DFT results

| Formula | Symmetry | Case | observed | Theory | Remark | Result |
|---|---|---|---|---|---|---|
| rock-salt KBr | Fm3̄m, cubic | - | electronic permittivity 2.34 (square of refractive index), refractive index 1.56 (at 587.6 nm, 295 K) | DFT (PBEsol) | - | mean electronic relative permittivity 2.631; long-wavelength refractive index (mean over directions) 1.622; birefringence (extraordinary less ordinary index) 0.000 |
| CoAgCu | P3m1, trigonal | (0001) plane strained biaxially by -4.5% | - | DFT (PBE) | - | density of states within about 0.4 eV of the Fermi level 0.738 states/eV per atom; largest spin moment on one atom 1.606 μB; energy relative to the unstrained cell 61.05 meV/atom; mean in-plane stress, positive in tension -18.04 GPa |
| TaN | P6₃/mmc, hexagonal | (0001) plane strained biaxially by -1.5% | unstrained TaN (P63/mmc): volume 9.89 Å³/atom (diffraction) | optB88-vdW | - | volume 11 Å³ per atom |
| WMoS₂Se₂ | P6̄m2, hexagonal | (0001) plane strained biaxially by +1% | - | GFN1-xTB (tight binding) | - | energy relative to the unstrained cell 2.159 meV/atom; mean in-plane stress, positive in tension 1.870 GPa |
| SrCdZnAs₂ | P3m1, trigonal | +3% (0001) biaxial strain, out-of-plane dimension fixed | - | r2SCAN+D4 | without LO-TO splitting | highest zone-center phonon 174 cm⁻¹ |
| Sr₃PbF₈ | Pm3̄m, cubic | - | - | DFT (PBE) | - | bulk modulus 66 GPa |
| Co₆Sn₄C | P6₃/mmc, hexagonal | - | - | DFT (PBE) | - | volume 15 Å³ per atom |
| SnGeS2 | Pmn21 | - | - | DFT (LDA) | doubtful: it includes the strain energy of another functional's geometry | formation energy -0.4 eV per atom |
| CuTaS₃ | Pnma, orthorhombic | -2.25% axial strain in the [001] direction | - | optB88-vdW | - | electron effective mass 0.85 electron masses |
| Li₂ZnSnS₄ | I4̄2m, tetragonal | - | - | optB88-vdW | - | electron effective mass 0.26 electron masses |
| SnSi₃O₈ | Immm, orthorhombic | (010) plane strained biaxially by +1.5% | - | DFT (PBE) | - | volume 9 Å³ per atom |
| delafossite CuRhO₂ | R3̄m, rhombohedral | (0001) plane strained biaxially by +3% | - | DFT (PBEsol) | without LO-TO splitting | highest zone-center phonon 698 cm⁻¹ |
| Y₂PF₃ | Cmmm, orthorhombic | at a pressure of 2 GPa | - | DFT (PBEsol) | - | volume 23 Å³ per atom |
| LiBiPCl | Pmn21 | - | - | PET-MAD-S 1.6 (machine-learned potential) | without LO-TO splitting | highest zone-center phonon 332 cm⁻¹ |
| Y₃TlZnP₄ | P4̄3m, cubic | (001) plane strained biaxially by -0.8% | - | WC | - | volume 29 Å³ per atom |
| Hf₄CP₄ | I4/mmm, tetragonal | - | - | DFT (PBEsol) | - | volume 23 Å³ per atom |
| LiLaAg₂ | P4/mmm, tetragonal | - | - | DFT (PBEsol) | - | density of states within about 0.2 eV of the Fermi level 0.638 states/eV per atom; mean Fermi velocity 5.248 10⁵ m/s; shear modulus (Hill average) 18.04 GPa; Young's modulus (Hill average) 48.10 GPa; elastic constant C11 88.21 GPa; elastic constant C12 20.34 GPa |
| PbTeO₃ | P2₁/m, monoclinic | - | - | SevenNet-l3i5 (machine-learned potential) | - | lowest optical phonon at the zone centre (negative if imaginary) -33.08 cm⁻¹ |
| AuGa2 | Fm-3m | - | - | MACE-MPA-0 (machine-learned potential) | - | bulk modulus 67 GPa |
| L10 CoFe | - | at a pressure of 7.5 GPa | Fe0.5Co0.5 (B2, Pm-3m) at ambient pressure: ordered moment 3 μB (for Fe, ordered alloy, approximate value, polarised neutron diffraction) | DFT (PBE) | - | density of states within about 0.2 eV of the Fermi level 0.735 states/eV per atom; spin polarisation near the Fermi level -64.05 %; largest spin moment on one atom 2.706 μB; enthalpy relative to the CsCl type structure 0.190 meV/atom |
| monazite-type BiPO₄ | - | - | - | B3LYP | - | theoretical smallest direct gap 5.834 eV |
| T2-Ta5B2Si | I4/mcm | - | - | vdW-DF | doubtful: it includes the strain energy of another functional's geometry | formation energy -0.6 eV per atom |
| WSeTe | P6₃mc, hexagonal | (0001) plane strained biaxially by -1.5% | - | r2SCAN+D3(BJ) | - | theoretical band gap 1.0 eV |
| In₃Al₃As₂Sb₄ | P3m1, trigonal | - | - | PET-MAD-S 1.6 (machine-learned potential) | - | formation energy -0.3 eV per atom |
| BN | - | nanosheet, biaxially strained in plane by +2% | - | DFT (PBEsol) | - | ionization energy 6.0 eV |
| Sb₂Te₃ | - | nanosheet | - | DFT (LDA) | doubtful | hole mass (harmonic mean over directions) 0.568 m_e |
| K₂CuFeBr₆ | P4/mmm, tetragonal | - | - | DFT (PBE) | - | magnetic moment 0.4 μB per atom |
| LaNbN₂Br₂ | Pmm2, orthorhombic | - | - | SCAN | doubtful: it includes the strain energy of another functional's geometry | formation energy -1.5 eV per atom |
| ZrTiO4 | Cmmm | -1% biaxial strain in the (001) plane | - | DFT (PBEsol) | doubtful | electron effective mass 0.94 electron masses |
| wurtzite SiGe | P6₃mc, hexagonal | - | Si0.5Ge0.5 (alloy, amorphous): optical gap 1.45 eV (film, hydrogenated a-Si,Ge:H, about 50 at.% Ge, glow discharge, Tauc plot) | GW (G₀W₀@PBE) | - | theoretical band gap 0.9 eV |
| Hf2SnSiO8 | I-4m2 | +4.5% biaxial strain in the (100) plane, other dimensions held | - | PBE0@PBE | - | theoretical band gap 5.1 eV |
| rock-salt AgCl | Fm3̄m, cubic | - | highest zone-centre phonon 119 cm⁻¹ (25 K, far-infrared reflection) | GFN1-xTB (tight binding) | without LO-TO splitting | highest zone-center phonon 126 cm⁻¹ |